r²SCAN gives orthorhombic MnFeAlB2 (No. 63) a maximum local magnetic moment of 1.79 μ_B, a volume magnetization μ_0M of 0.00 T, an absolute spin polarisation at the Fermi level of 0.0 % and an energy by which FM order is favored over the best competing order of -82 meV per magnetic atom. r²SCAN gives CaAl2O4 (P2/c) a modulus of rigidity of 58 GPa and a Young's modulus (Y) of 154 GPa. r2SCAN+rVV10 gives monoclinic Ca3Al2P4 (No. 15) a formation energy of -1.19 eV atom⁻¹. r²SCAN predicts that RuAl2 (Fddd) has a theoretical bandgap of 0.17 eV. As measured, it has a band gap of 0.3 eV (polycrystal, 95% dense, Arrhenius fit of resistivity above 500 K). r²SCAN predicts that LiMgMn2Te4 (I-4) has a mean atomic volume of 31.6 Å³/atom. r2SCAN+D4 predicts that triclinic C4H2NBr2 (No. 2) (no spin) has a calculated density of 2.52 g/cm^3. r²SCAN predicts that orthorhombic KHg4 (No. 63) has a magnetic moment of 0.00 μB per atom. r²SCAN gives TaCoC (Pnma) a mean atomic volume of 10.2 Å³/atom. HSE gives rhombohedral Rb2LiLuF6 (No. 166) a formation energy of -3.44 eV atom⁻¹. GGA-PBE gives hexagonal YNb3O6 (No. 182) a magnetic moment of 0.00 μB per atom. GGA-PBEsol gives rhombohedral W2Mo2N3 (No. 160) a calculated density of 13.20 g/cm^3 and a density of states at the Fermi level of 0.51 per eV per atom. HSE predicts that Na2MnH2O (Cc) has a formation energy of -0.77 eV atom⁻¹.